Computed values

Formula, Symmetry, Case, Theory, Remark, Result, experiment
Li3As, No. 194, -, evGW0@r²SCAN, -, calculated direct band gap 2.847 eV, -
TaNb2Ru5, Pbam, -, LDA, doubtful: it includes the strain energy of another functional's geometry, E_f -0.25 eV/atom, -
Ba2Au3CuAs4, C222, "Li substituting for Au (5-fold site), 1 in 9", vdW-DF-cx, doubtful: it includes the strain energy of another functional's geometry, energy of substitution -0.69 eV, -
In4CuAu (101) surface, No. 123, slab thickness = 14.8 Å, r²SCAN+D4, -, electronic density of states near the Fermi level (within about 0.2 eV) 0.379 states/eV per atom, -
Bi2GaZr3Hf3, No. 189, -, r2SCAN, -, E_f -0.48 eV/atom, -
BiSeI, No. 11, "sheet, 2L", HSE12, -, calculated direct band gap 2.682 eV, "BiSeI (Pnma): smallest direct gap 1.39 eV (film, room-temperature photoluminescence peak)"
Y6PAs5, No. 12, "Ba substitutional on Y (site 1 of 2), on 1 of 18 sublattice sites", OFR2, doubtful: it includes the strain energy of another functional's geometry, energy of substitution 2.37 eV, -
Zn3HgCdTe5 (010) surface, No. 8, slab thickness = 6.6 Å, r2SCAN, -, valence band maximum below the vacuum level 5.39 eV, -
Zn3SrSb3, No. 148, -, PBEsol, doubtful, electronic density of states near the Fermi level (within about 0.4 eV) 0.373 states/eV per atom, -
TaAlBa2O6, No. 166, "Cd substitutional on Al (site 1 of 2), on 1 of 4 sublattice sites", WC, -, total spin magnetic moment of the cell 0.965 Bohr magnetons; largest on-site spin moment 0.148 Bohr magnetons, -
Zn3Mg2SSe4 (100) surface, No. 44, slab thickness = 8.0 Å, LDA, -, calculated direct band gap 2.300 eV, -
AuK2Rb2Br2Cl, No. 10, -, r2SCAN, -, bulk modulus B_0 15 GPa, -
Li2RbSbBr6, No. 148, "Pb substitutional on Sb, on 1 of 4 sublattice sites", AM05, -, energy of substitution 0.26 eV, -
RhIr4, No. 166, "neutral Rh antisite on the Ir site (next to 9 Ir and 3 Rh), 35-atom supercell, Rh-rich conditions", SevenNet-0 (machine-learned potential), -, formation energy E_f -0.01 eV, -
MoTi2C3 (001) surface, No. 62, slab thickness = 13.7 Å, HSEsol, -, calculated electronic band gap 0.00 eV, -
Rb3NbS2Te2, Fmm2, -, PBEsol, -, elastic Debye temperature θ_D 119.7 K, -
Hf4W2Al5Sn, C2, middle pair, PBEsol, -, electronic density of states near the Fermi level (within about 0.4 eV) 0.609 states/eV per atom; binding energy E_b of the defect pair (negative for attraction) -0.057 eV, -
Pd2NiTe4, C2/m, -, PBEsol, without LO-TO splitting, highest phonon wavenumber at q = 0 (without LO–TO splitting) 187 cm^-1, -
BeZnTeS, Cm, -, LDA, doubtful: it includes the strain energy of another functional's geometry, E_f -0.62 eV/atom, -
YB2C, Pbam, "(100) surface, 10.0 Å film", HSE12s, -, calculated electronic band gap 0.00 eV, -
MnMgRbCsF6, No. 47, -, mBEEF, -, net spin moment 0.50 μB/atom, -
Au5Ag4In2, Pbam, "(100) surface, 10.5 Å film", HSE06, -, workfunction 4.55 eV, -
B20 AlPt, No. 198, "Ag substitutional on Pt, on 1 of 16 sublattice sites", PBEsol, -, electronic density of states near the Fermi level (within about 0.4 eV) 0.126 states/eV per atom, -
Cu6TiGeSe8, No. 119, "I substitutional on Se (next to 3 Cu and 1 Ti), on 1 of 16 sublattice sites", HSE06, doubtful: it includes the strain energy of another functional's geometry, energy of substitution -0.36 eV, -
Y3Ni2CuAl3, P-62m, "(10-10) surface, 18.1 Å film", vdW-DF3-opt2, -, electronic density of states near the Fermi level (within about 0.2 eV) 0.738 states/eV per atom, -
InPdTi (10-10) surface, No. 189, slab thickness = 11.0 Å, PBEsol+DMFT, -, largest screened d-shell local moment in the paramagnetic phase 0.560 Bohr magnetons; highest instantaneous on-site magnetic moment of the d electrons 1.728 Bohr magnetons; quasiparticle mass renormalisation 1.399, -
ilmenite-type TiZnO3, No. 148, "Bi substitutional on Zn, on 1 of 8 sublattice sites", r2SCAN, -, lattice constant a 5.128 Å; lattice parameter c 14.06 Å; average bond length at the dopant site (6 nearest neighbors) 2.300 Å; relative change in volume per atom 3.644 %, -
W3MoO6, No. 146, -, HSE06, -, electronic density of states near the Fermi level (within about 0.4 eV) 0.080 states/eV per atom, -
NbSiSe, No. 129, "As substitutional on Si, on 1 of 8 sublattice sites", r²SCAN+D3(BJ), -, lattice constant a 3.432 Å; lattice parameter c 9.329 Å; average bond length at the dopant site (8 nearest neighbors) 2.564 Å; relative change in volume per atom 0.583 %, -
Nb4VIr5, P4/mmm, "(110) surface, 8.0 Å film", PBEsol, -, electronic density of states near the Fermi level (within about 0.2 eV) 1.124 states/eV per atom, -
MgCaP2Se6, No. 146, "sheet, 3L", vdW-DF-cx, -, calculated electronic band gap 2.38 eV, -
InZr5, No. 65, -, PBEsol, -, electronic density of states near the Fermi level (within about 0.2 eV) 1.132 states/eV per atom, -